LuSi in No. 63 was studied in optB88-vdW, where its energy of formation equals -0.76 eV/atom.
Pb2MnO4 in No. 114 was studied in SCAN, where its energy of formation equals -1.58 eV/atom.
Pb4Ga4GeS12 in P-421c was studied in r2SCAN+rVV10, corrected for spin-orbit coupling, where its energy of formation equals -0.69 eV/atom.
LiEuPSe4 in No. 40 was studied in rVV10, where its energy of formation equals -0.88 eV/atom.
Within LDA, L21 Co2TiSi is found to have an energy of formation of -0.75 eV/atom. As measured, it has a formation enthalpy of -245.6 kJ/mol (powder, 298 K, high-temperature direct synthesis calorimetry).
CdI2-type CoI2 was studied in PBE+D3, where its energy of formation equals -0.02 eV/atom. When CoI2 (P-3m1) is measured, the formation enthalpy is -0.297 eV/atom (298 K).
Sr(NO3)2 in No. 205 was studied in PBE+D3, where its energy of formation equals -1.17 eV/atom. Experimentally, it has a formation enthalpy of -978.6 kJ/mol (298.15 K, National Bureau of Standards Technical Note 270 selected value).
CrSb2 in Pnnm was studied in optB86b-vdW, where its energy of formation equals 0.07 eV/atom.
EuTiO3 in No. 221 was studied in r2SCAN+D3, where its energy of formation equals -3.50 eV/atom.
NaCl-type ThS was studied in vdW-DF-cx, where its energy of formation equals -1.96 eV/atom. Experiment gives it a formation enthalpy of -395.4 kJ/mol (298.15 K).
Within BLYP, α-MnS is found to have an energy of formation of -0.57 eV/atom. In the lab, MnS (Fm-3m) shows a formation enthalpy of -207.1 kJ/mol, or -1.073 eV/atom (298 K, HF solution calorimetry).
reedmergnerite (NaSi3BO8) was studied in MS2, where its energy of formation equals -2.68 eV/atom.